Computed values

PtPdMo3N in P213, (100) surface plane
functional: r²SCAN
work function: 4.35 eV

Re3Se4Br in P21/c
functional: r2SCAN+rVV10
average volume per atom: 24.9 Å3/atom
experimental value: volume 24.55 Å³/atom (diffraction)

GaZr2Sb3 in P-4m2
functional: GGA-PBEsol
net magnetic moment μ: 0.00 μB per atom

Ti2Si2O7 in C2/m, (110) surface plane
functional: r²SCAN
surface energy σ: 0.75 J/m²

AgLaSrS3 in Pnma, (001) surface plane
functional: r²SCAN
surface energy σ: 0.46 J/m²

ZnSrB2O5 in C2
functional: r2SCAN+rVV10
net magnetic moment μ: 0.00 μB per atom

NbTa2In2S6 in R32
functional: r2SCAN+rVV10
ρ_calc: 6.17 g/cm^3
energy relative to competing phases: 15 meV per atom
cohesive energy: 5.38 eV atom⁻¹
DOS at EF: 0.25 per eV per atom

GaNdTe2 in P21/m
functional: r2SCAN+rVV10
remark: 4f moments left out
net magnetic moment μ: 0.00 μB per atom

Hf5YN4 in C2/m
functional: r²SCAN
K0: 197 GPa

Ti2Tl2O5 in C2/m, neutral point defect V_O
functional: HSE
total magnetic moment change ΔM upon vacancy formation: 0.00 μB

erbium pyrosilicate in P21/c
functional: HSE
remark: 4f levels left out
computed bandgap energy: 6.73 eV

Rh2Ru in I4/mmm, (105) surface plane
functional: r²SCAN
work function: 4.79 eV

Ga5Zn3La2 in Ibam, (120) surface plane
functional: r²SCAN
surface energy σ: 0.99 J/m²

SnScH in Cmcm, (010) surface plane
functional: r²SCAN
work function: 4.61 eV

AgTmTe2 in P-3m1
functional: HSE
remark: 4f levels left out
computed bandgap energy: 1.18 eV

SnHgLi2Te4 in I-42m
functional: r2SCAN+rVV10
ρ_calc: 5.41 g/cm^3
energy relative to competing phases: 6 meV per atom
cohesive energy: 2.71 eV atom⁻¹

SnAl3Co4 in R-3m
functional: r²SCAN
K0: 173 GPa

Ba4Zr3TiO12 in Im-3m
functional: r²SCAN
formation energy: -3.54 eV atom⁻¹

Ga3Fe2Mn4 in I4/mmm
functional: r²SCAN
Wulff-averaged surface energy: 1.37 J/m²
flatness of the equilibrium crystal habit: 1.09
elongation of the equilibrium crystal habit: 1
formation energy of a 5-nanometer particle: 0.045 eV atom⁻¹

CrInO3 in R-3
functional: r²SCAN
largest site-resolved magnetic moment: 2.44 μB
magnetization: 0.00 T
min(E_non-FM) − EFM: -2 meV per magnetic atom
experimental value: CrInO3 (Pnma): ordered moment 2.5 μB (for Cr, 1.5 K, neutron powder diffraction)

1T-silicon ditelluride in P-3m1, (01-13) surface plane
functional: r2SCAN+D4
work function: 4.89 eV

KErW in C2/c, neutral point defect V_O
functional: r²SCAN
remark: 4f moments left out
total magnetic moment change ΔM upon vacancy formation: 0.00 μB

Ga2BaSiSe6 in P1, (01-2) surface plane
functional: r2SCAN+rVV10
surface energy σ: 0.60 J/m²

Zr2TcIn in Fm-3m
functional: r2SCAN+rVV10
net magnetic moment μ: 0.00 μB per atom